According to LAK, LaMoN3 in Pmc21 has a mean atomic volume of 14.9 A^3/atom. According to MACE-MPA-0 (machine-learned potential), the barium aluminum zirconium oxide BaAl$_2$ZrO$_6$ in P$\bar{3}$m1 has a mean atomic volume of 13.2 A^3/atom. At the DFT (LDA) level, the lead telluride PbTe in P6$_3$/mmc shows a mean atomic volume of 32.7 A^3/atom. Experimentally, PbTe (Fm-3m) has a volume of 33.36 Å³/atom (120 K, diffraction). According to r2SCAN+D3(BJ), HfSn2S6 in R-3 (at 2 GPa) has a mean atomic volume of 21.8 A^3/atom. At the DFT (r2SCAN) level, the potassium cobalt sulfide KCoS$_2$ in R3m shows a mean atomic volume of 18.3 A^3/atom. At the HSE12s level, MgPd$_2$Ga intermetallic in P4/mmm shows a mean atomic volume of 15.2 A^3/atom. According to hybrid DFT (HSE06), the barium strontium beryllium arsenide BaSrBeAs$_2$ in Cmc2$_1$ has a mean atomic volume of 28.8 A^3/atom. According to DFT (r2SCAN), HfZrIn in P4/nmm has a mean atomic volume of 23.1 A^3/atom. According to DFT (r2SCAN), the calcium palladium germanide Ca$_2$PdGe in Amm2 has a mean atomic volume of 25.1 A^3/atom. At the DFT (r2SCAN) level, Zn2SnSiSb3P in P1 shows a mean atomic volume of 27.0 A^3/atom. According to SevenNet-l3i5 (machine-learned potential), the yttrium nitride Y$_2$N in P$\bar{3}$m1 has a mean atomic volume of 21.0 A^3/atom. At the DFT-PBEsol level, the iridium rhodium silicide Ir$_5$RhSi$_4$ in C2/m shows a mean atomic volume of 13.9 A^3/atom. According to DFT-PBEsol, Ir$_2$Ag intermetallic in I4/mmm has a mean atomic volume of 15.0 A^3/atom. At the DFT-PBEsol level, Y2Sc6O in Fm-3m shows a mean atomic volume of 22.4 A^3/atom. At the DFT-PBEsol level, La4O2TeS3 in Cm shows a mean atomic volume of 23.2 A^3/atom. At the PET-OMat-S (machine-learned potential) level, the potassium nitride KN$_3$ in R$\bar{3}$m shows a mean atomic volume of 21.3 A^3/atom. Measurements on KN3 (I4/mcm) find a volume of 16.62 Å³/atom (diffraction). At the PET-OMat-S (machine-learned potential) level, Cu2ZnSnS2Te2 in Fmm2 (at 4 GPa) shows a mean atomic volume of 23.1 A^3/atom. According to hybrid DFT (HSE06), Ti$_3$ReNi$_2$ intermetallic in P4/mmm (under uniaxial strain of -1.5% in the [100] direction) has a mean atomic volume of 13.8 A^3/atom. At the DFT (LDA) level, Mg$_3$BN$_3$ in P4/mmm shows a mean atomic volume of 10.3 A^3/atom. Experimentally, Mg3BN3 (P63/mmc) has a volume of 12.46 Å³/atom (diffraction). At the r2SCAN+rVV10 level, Ti2Ru4RhAl3 in P4mm shows a mean atomic volume of 13.7 A^3/atom. At the hybrid DFT (HSE06) level, Sr$_3$Ca$_3$Ag$_4$Zn$_2$ intermetallic in C2/m shows a mean atomic volume of 28.5 A^3/atom. At the hybrid DFT (HSE06) level, Pd (under uniaxial strain of +0.8% in the [111] direction) shows a mean atomic volume of 14.9 A^3/atom. As measured, unstrained Pd (Fm-3m) has a volume of 14.71 Å³/atom (diffraction). At the HSE12s level, MnCd3O4 in Pmmm shows a mean atomic volume of 12.4 A^3/atom. According to PET-OMat-S (machine-learned potential), GaIn$_3$NAs$_3$ in Amm2 has a mean atomic volume of 24.6 A^3/atom. At the MACE-MPA-0 (machine-learned potential) level, the cesium zinc bismuth fluoride CsZnBiF$_6$ in P312 (-0.5% equibiaxial strain in (10$\bar{1}$0)) shows a mean atomic volume of 22.3 A^3/atom. At the vdW-DF3-opt1 level, HfIrCu intermetallic in Cmcm (-0.8% equibiaxial strain in (010)) shows a mean atomic volume of 15.7 A^3/atom. At the PET-MAD-S 1.6 (machine-learned potential) level, the niobium tungsten oxide Nb$_3$WO$_6$ in R3 shows a mean atomic volume of 11.4 A^3/atom. According to GFN1-xTB (tight binding), Sn$_3$Si$_2$Ge in Imm2 (-1.5% equibiaxial strain in (001)) has a mean atomic volume of 27.2 A^3/atom. At the optB88-vdW level, RuNiAl$_2$ intermetallic in Fm$\bar{3}$m shows a mean atomic volume of 12.8 A^3/atom. At the hybrid DFT (HSE06) level, the lithium cadmium gallium sulfide LiCd$_2$GaS$_4$ in I$\bar{4}$2m (+1.5% equibiaxial strain in (001)) shows a mean atomic volume of 23.0 A^3/atom. At the DFT-PBEsol level, Cu3S in Cmcm shows a mean atomic volume of 12.7 A^3/atom. At the optB88-vdW level, MgPt2Cd in I4/mmm shows a mean atomic volume of 16.7 A^3/atom.